Simulation summary

## marcasite-type ruthenium diphosphide
r²SCAN results
remark: doubtful
hole effective mass mh* harmonically averaged over directions: 0.337 m0

## half-Heusler LuNiSb [F-43m]
LDA results
remark: doubtful: the gap is so narrow that the bands may be inverted
hole effective mass mh* harmonically averaged over directions: 0.252 m0
expt.: hole mass 1.2 m_e (300 K, density-of-states mass)

## magnesium germanium nitride [#166]
PBEsol results
hole effective mass mh* harmonically averaged over directions: 0.692 m0
modulus of rigidity (Hill average): 152.3 GPa
VRH Young's modulus: 363.6 GPa
elastic tensor component C11: 454.0 GPa
elastic tensor component C12: 114.1 GPa

## C2HfSi [#160], +2% [0001] uniaxial strain, lateral dimensions fixed
r²SCAN results
remark: doubtful
hole effective mass mh* harmonically averaged over directions: 1.129 m0

## Al2NP [Pmc21]
PBEsol results
hole effective mass mh* harmonically averaged over directions: 0.441 m0
modulus of rigidity (Hill average): 63.81 GPa
VRH Young's modulus: 164.1 GPa
ν_VRH: 0.286
empirically estimated Vickers hardness: 9.635 GPa

## wurtzite AlN [P63mc], +2% biaxial strain in the (0001) plane
PBEsol results
hole effective mass mh* harmonically averaged over directions: 0.636 m0
modulus of rigidity (Hill average): 116.5 GPa
VRH Young's modulus: 286.9 GPa
elastic tensor component C11: 346.6 GPa
elastic tensor component C12: 108.8 GPa
expt.: unstrained AlN (P63mc): shear modulus 126 GPa (ceramic, hot-pressed), Young's modulus 330 GPa (commercial ceramic), C11 410.5 GPa (single crystal, ultrasonic pulse-echo); unstrained AlN (wurtzite, P63mc): C12 140 GPa (300 K)

## B3N2P [#119]
GFN1-xTB (tight binding) results
remark: doubtful
hole effective mass mh* harmonically averaged over directions: 0.464 m0

## Sr4TeS3 [Pm-3m]
LDA results
hole effective mass mh* harmonically averaged over directions: 0.382 m0
modulus of rigidity (Hill average): 32.28 GPa
VRH Young's modulus: 80.08 GPa
highest phonon frequency at q = 0 for the cell used in the calculation: 202.5 cm-1
E_mix (ref. SrS and SrTe, both Fm-3m): 87.18 meV/atom
ν_VRH: 0.240

## Na2Te [Fm-3m]
r²SCAN results
hole effective mass mh* harmonically averaged over directions: 0.730 m0

## lime (CaO), -1.6% uniaxial deformation along [111]
rev-vdW-DF2 results
hole effective mass mh* harmonically averaged over directions: 0.839 m0
energy relative to the unstrained structure: 2.088 meV/atom
uniaxial normal stress (compression negative): -2.954 GPa

## GeHfNi [#216], (001) biaxial strain, ε = -3.6%
r²SCAN results
hole effective mass mh* harmonically averaged over directions: 0.465 m0
energy relative to the unstrained structure: 44.46 meV/atom
⟨σ∥⟩ (tension positive): -12.47 GPa

## spinel Al2HgS4
PBEsol results
remark: doubtful
hole effective mass mh* harmonically averaged over directions: 0.270 m0

## MgZnO2 [P-6m2], -2% biaxial strain in the (0001) plane
r²SCAN+D3(BJ) results
hole effective mass mh* harmonically averaged over directions: 1.018 m0

## zinc blende aluminum arsenide [#216]
PBE results
hole effective mass mh* harmonically averaged over directions: 0.222 m0

## B2GaN2P [#119], (001) biaxial strain, ε = +2.4%
PBEsol results
hole effective mass mh* harmonically averaged over directions: 0.350 m0
modulus of rigidity (Hill average): 151.5 GPa
VRH Young's modulus: 358.5 GPa
elastic tensor component C11: 397.4 GPa
elastic tensor component C12: 29.07 GPa

## zinc blende cadmium selenide, (111) biaxial strain, ε = +2.4%
PBEsol results
hole effective mass mh* harmonically averaged over directions: 0.231 m0
energy relative to the unstrained structure: 7.891 meV/atom
⟨σ∥⟩ (tension positive): 1.983 GPa
expt.: unstrained CdSe (P63mc): hole mass 0.6 m_e (density-of-states)

## BNO4 [#82]
PBE+D3(BJ) results
remark: doubtful
hole effective mass mh* harmonically averaged over directions: 2.690 m0

## ordered In0.5Al0.5N [#160]
PBEsol results
hole effective mass mh* harmonically averaged over directions: 0.329 m0
modulus of rigidity (Hill average): 74.80 GPa
VRH Young's modulus: 194.5 GPa
elastic tensor component C11: 278.0 GPa
elastic tensor component C12: 103.6 GPa

## 3C-silicon carbide [#216], -2.4% uniaxial deformation along [110]
optB88-vdW results
hole effective mass mh* harmonically averaged over directions: 0.521 m0
energy relative to the unstrained structure: 9.111 meV/atom
uniaxial normal stress (compression negative): -11.84 GPa
expt.: unstrained SiC (3C, F-43m): hole mass 0.45 m_e

## F3LiZn [#221]
PBEsol results
remark: doubtful
hole effective mass mh* harmonically averaged over directions: 1.158 m0

## rock salt calcium sulfide [#225], -1.2% uniaxial deformation along [001]
WC results
hole effective mass mh* harmonically averaged over directions: 0.470 m0

## ordered MgS0.5Te0.5 [#115]
rev-vdW-DF2 results
hole effective mass mh* harmonically averaged over directions: 0.594 m0

## KLiTe [#129], 4 GPa
vdW-DF-C09 results
remark: doubtful
hole effective mass mh* harmonically averaged over directions: 0.589 m0

## zinc blende indium phosphide, +2.4% [110] uniaxial strain, lateral dimensions fixed
PBE results
remark: doubtful: the gap is so narrow that the bands may be inverted
hole effective mass mh* harmonically averaged over directions: 0.097 m0
expt.: unstrained InP (F-43m): hole mass 0.4 m_e (averaged)